Calculated properties

Calculations on NbMnB2 in Amm2 (spins alternating (100) planes) with PBE yield a net spin moment of 0.00 μ_B/atom.
With r2SCAN, we obtain for Li2SnMn3O8 in Cc a net spin moment of 0.00 μ_B/atom.
Calculations on FePtNi6 in Pmm2 (+2% biaxial strain in the (010) plane) with PBE yield a net spin moment of 0.88 μ_B/atom.
Calculations on Sr2TiRuO6 in P4/mbm (+2% biaxial strain in the (001) plane, other dimensions held) with PBE yield a net spin moment of 0.19 μ_B/atom.
Calculations on VAsBr in Cmmm with HSE03 yield a net spin moment of 0.11 μ_B/atom.
With RPBE, we obtain for Fe2IrPd in P4/mmm a net spin moment of 0.00 μ_B/atom.
With WC, we obtain for Ti3Mn3InSb in Amm2 (+2.4% biaxial strain in the (001) plane) (remark: doubtful) a net spin moment of 0.58 μ_B/atom.
With r2SCAN, we obtain for KZnErH6 in P3m1 (remark: not the ground state) a net spin moment of 0.33 μ_B/atom.
With r2SCAN, we obtain for Ca2FeAl2O6 in P1 a net spin moment of 0.34 μ_B/atom.
Calculations on Fe5Co2Ni3 in P2/m with SCAN yield a net spin moment of 1.90 μ_B/atom.
With PBEsol, we obtain for VPtTe4 in P2/m a net spin moment of 0.26 μ_B/atom.
Calculations on Zn4VN4 in P-43m (at 2.5 GPa) with PBEsol yield a net spin moment of 0.11 μ_B/atom.
With PBEsol, we obtain for Sr2MnS4 in I4/mmm (+2.4% biaxial strain in the (001) plane) a net spin moment of 0.47 μ_B/atom.
With PBE, we obtain for Ni in Im-3m a net spin moment of 0.52 μ_B/atom. In experiments on Ni (bcc, Im-3m), the saturation moment per atom is 0.52 μB (film under 3.5 nm thick on GaAs(001)).
With revTPSS, we obtain for FeCSe3 in R-3c a net spin moment of 0.33 μ_B/atom.
With r2SCAN, we obtain for β-CrPO4 in Cmcm a net spin moment of 0.00 μ_B/atom.
Calculations on YBiCr2O6 in R3 (+3.6% biaxial strain in the (0001) plane) with WC yield a net spin moment of 0.60 μ_B/atom.
Calculations on FePt3 in P4/mmm (at 6 GPa) with r2SCAN yield a net spin moment of 0.00 μ_B/atom. In experiments on FePt3 (disordered, Fm-3m) at ambient pressure, the saturation moment per atom is 1 μB (disordered by plastic deformation, 24.9 at.% Fe).
With PBEsol, we obtain for CoAgCu in Imm2 (at 6 GPa) a net spin moment of 0.52 μ_B/atom.
With PBEsol, we obtain for La2MnTiO6 in Fm-3m a net spin moment of 0.10 μ_B/atom.
Calculations on Li6CoSn2 in P-62m (on the lattice of Li6CoBi2) with LDA yield a net spin moment of 0.13 μ_B/atom.
With PBE, we obtain for NbNiP in Pnma a net spin moment of 0.00 μ_B/atom.
Calculations on CuCo2Ge2 in Pmma (+1.6% biaxial strain in the (100) plane, other dimensions held) with PBE yield a net spin moment of 0.12 μ_B/atom.
Calculations on VMoSe3Te in P3m1 (on the lattice of WMoSe3Te) with LDA yield a net spin moment of 0.11 μ_B/atom.
Calculations on Mn5Ga3 in P6_3/mcm with PBEsol yield a net spin moment of 1.73 μ_B/atom.
Calculations on MnPSe3 in C2/m with r2SCAN0 yield a net spin moment of 0.00 μ_B/atom.
Calculations on CsVMo2O8 in P-3m1 (at 2 GPa) with PBEsol yield a net spin moment of 0.17 μ_B/atom.
With PBE, we obtain for MnCo3 in Pm-3m a net spin moment of 0.36 μ_B/atom. Experiment gives Co0.75Mn0.25 (alloy, Fm-3m) a saturation moment per atom of 0.5 μB (magnetisation).
With PBE, we obtain for Ti8Mn2NiCu in P4/mmm a net spin moment of 0.00 μ_B/atom.
With PBE+U, we obtain for Ba2FeNbO6 in P4/mmm (-3% biaxial strain in the (110) plane) (remark: not the ground state) a net spin moment of 0.49 μ_B/atom.
With r2SCAN, we obtain for NbCo2Pt in P4/mmm (+2% uniaxial strain along [110]) a net spin moment of 0.23 μ_B/atom.
Calculations on L12 Ni3Ge in Pm-3m (on the lattice of Ni3Si) with PBEsol yield a net spin moment of 0.00 μ_B/atom.